Computed values

In(OH)3 (R-3); rev-vdW-DF2; a 11.349 angstrom; unit-cell edge length c 6.874 angstrom
LaAu2Ge2 (I4/mmm); HSEsol; volume 20.3 Å^3/atom
Heusler Ni2HfAl; r2SCAN; a 6.044 angstrom; vs experiment: a = 6.08 Å
pyrite-type RuSe2; optB86b-vdW; formation enthalpy -0.44 eV/atom; vs experiment: formation enthalpy -161.5 kJ/mol (pyrite type, 298 K)
cubic Laves phase CeAl2; r2SCAN0; a 8.077 angstrom; vs experiment: a = 8.059 Å (Cu2Mg type)
AuTeI (P21/c), on the r2SCAN+rVV10 structure; HISS; computed smallest direct gap 1.60 eV; vs experiment: optical gap 0.9 eV (approximate value, spectral reflectance)
rock-salt PbTe; LDA; shear modulus (isotropic average) 29.4 GPa; E_iso 73.5 GPa; aggregate Poisson's ratio 0.249; elastic stiffness constant C11 138 GPa; elastic stiffness constant C12 4.5 GPa; elastic stiffness constant C13 4.5 GPa; vs experiment: shear modulus 21.1 GPa (rock salt, ultrasonic sound velocity), Young's modulus 56.9 GPa, Poisson's ratio 0.27 (cubic, polycrystal, 293 K, isotropic average from single-crystal data), C11 108 GPa (NaCl structure, single crystal, 298 K, ultrasonic), C12 7.64 GPa (single crystal, 303.2 K)
calcium ferrite-type SrIn2O4; LAK; a 9.963 angstrom; b 3.307 angstrom; unit-cell edge length c 11.635 angstrom; vs experiment: a = 9.809, b = 3.265, c = 11.449 Å (diffraction, on the paper's own axes)
scheelite-type NaIO4, crystal structure from r2SCAN with D4 dispersion; r2SCAN (remark: of the electrons alone, at long wavelengths); optical refractive index 1.74; birefringence 0.0492; vs experiment: refractive index 1.743 (powder, at 589 nm, along c, grain immersion in white light)
rock-salt TmTe (Fm-3m), explicit 4f valence electrons; RPBE; volume 32.8 Å^3/atom; vs experiment: volume 31.82 Å³/atom (diffraction)
Sc2Al (P6_3/mmc); BEEF-vdW; a 4.890 angstrom; unit-cell edge length c 6.141 angstrom; vs experiment: a = 4.888, c = 6.166 Å (Ni2In type, powder, X-ray diffraction)
B2 TiOs (Pm-3m); vdW-DF2; a 3.156 angstrom; vs experiment: a = 3.07 Å (CsCl type)
orthorhombic GeS; RPBE (remark: it relaxed far from the starting structure); low-frequency dielectric constant 7.7; vs experiment: static permittivity 25.1 (along c)
full-Heusler Ru2TiSi; PBEsol; volume 13.1 Å^3/atom
chalcopyrite CuAlS2; PBE; volume 18.8 Å^3/atom; vs experiment: volume 18.38 Å³/atom (diffraction)
bixbyite-type Tm2S3, based on the r2SCAN crystal structure; LC-ωPBE (remark: 4f levels left out); computed bandgap energy 8.10 eV; vs experiment: Tm2S3 (cubic): band gap 2.43 eV